formula, symmetry, case, experimental value, functional, remark, result
TiAsTe4, P2/m, -, -, rVV10, -, calculated Eg 0.00 eV
LiScTaCoCu2Al3, Pm, -, -, DFT-r2SCAN, -, density of electronic states g(E) within roughly 0.2 eV on either side of the Fermi level 0.646 states/eV per atom
B1 SrO, -, +2% (110) biaxial strain, -, rigid-ion Morse (force field), -, "ΔE vs. the undeformed cell 5.674 meV per atom; average in-plane normal stress (+ tensile, − compressive) 2.602 GPa"
WSBr4, "P-1, triclinic", at p = 0.5 GPa, -, GLLB-SC, -, "calculated direct gap Eg,dir 2.382 eV"
Y6AgIn5, "Cmmm, orthorhombic", uniaxial strain ∥ [001]: +0.8%, -, DFT-r2SCAN, -, longest Y–neighbour distance in the first coordination sphere 3.800 Å
C6H9NO4S, "P2_1/c, monoclinic", -, "volume 9.81 Å³/atom (223 K, diffraction)", r²SCAN+D3(BJ)-ATM, -, volume per atom 9.5 Å³ per atom
Ti5S6Te4, "P3m1, trigonal", -, -, r²SCAN+D3(BJ), -, density of electronic states g(E) within roughly 0.4 eV on either side of the Fermi level 0.455 states/eV per atom
HfPt2, I4/mmm, -, -, DFT-PBEsol, -, lowest zone-center optical phonon frequency (negative if imaginary) 89.88 1/cm
LuCu2O4, "I4_1/a, tetragonal", uniaxial strain ∥ [001]: -2%, -, DFT-PBEsol, -, magnetization M 0.12 μB per atom
Zr4FeCu3, "P4/mmm, tetragonal", -, -, DFT-r2SCAN, -, elastic stiffness constant C13 99.33 GPa; elastic stiffness constant C33 166.7 GPa; elastic stiffness constant C44 35.67 GPa; highest spin moment of any atom 1.841 Bohr magnetons; polycrystalline Poisson's ratio ν (Hill average) 0.359; longitudinal acoustic velocity (polycrystalline average) 4.845 km s⁻¹
Ni2Cu4Al, "R3m, rhombohedral", -2.4% (0001) biaxial strain, -, DFT-HSE06, -, calculated Eg 0.00 eV
C16H6F4N2O2, P21/c, at 4 GPa, "C16H6F4N2O2 (P21/c): a = 12.708, b = 4.634, c = 11.596 Å (single crystal, 100 K, synchrotron single-crystal X-ray diffraction, on the paper's own axes)", r²SCAN+D3(BJ), -, lattice parameter along the a axis 12.60 Å; b 4.387 Å; lattice constant c 10.55 Å; crystallographic density Dx 2.137 g/cm³; average nearest-neighbor distance ⟨dNN⟩ 1.219 Å; shortest C–X distance (X in the first shell) 1.077 Å
La4Ga3FeO12, "P-1, triclinic", -, -, DFT-r2SCAN, -, magnetization M 0.25 μB per atom
CdHg5SSe5, "P3m1, trigonal", -, -, CAM-B3LYP, -, "calculated direct gap Eg,dir 2.421 eV"
CuPN2, I-42d, +1.2% biaxial strain in the (001) plane, -, DFT-PBEsol, -, "median photon energy of the optical transitions 7.159 eV; ΔE vs. the undeformed cell 2.025 meV per atom; average in-plane normal stress (+ tensile, − compressive) 3.324 GPa"
C16H4Cl4N4, "P-1, triclinic", -0.5% (010) biaxial strain, -, HSE06+D3(BJ), -, "calculated direct gap Eg,dir 2.311 eV"
cubic BaPuO3, -, -, -, HISS, -, magnetization M 0.80 μB per atom
Ba2CuAgSb2, P-6m2, -1% uniaxial strain along [11-20], -, DFT-r2SCAN, -, volume per atom 30.5 Å³ per atom
Ca2Co3PdGe2P2, C2, -, -, DFT-PBEsol, -, density of electronic states g(E) within roughly 0.2 eV on either side of the Fermi level 0.597 states/eV per atom; spin polarization near the Fermi level 21.08 %; highest spin moment of any atom 0.615 Bohr magnetons
CTe2, Pbcn, -, -, r²SCAN+D3(BJ), doubtful, electron effective mass m* 0.69 mₑ
Nb2Sn3Te10, "P-3m1, trigonal", -, -, r²SCAN+rVV10, -, formation energy -0.24 eV atom⁻¹
cubic RbCdF3, "Pm-3m, cubic", -, -, DFT-r2SCAN, -, volume per atom 17.4 Å³ per atom
TiAlO3, "R-3, rhombohedral", +0.5% (0001) biaxial strain, -, DFT-PBEsol, -, volume per atom 9.6 Å³ per atom
TaMoCo10, "R-3, rhombohedral", -, -, EAM (force field), -, elastic stiffness constant C44 49.25 GPa; polycrystalline Poisson's ratio ν (Hill average) 0.375; longitudinal acoustic velocity (polycrystalline average) 4.897 km s⁻¹; polycrystalline shear wave velocity 2.190 km s⁻¹; Debye temperature from elastic wave velocities 321.4 K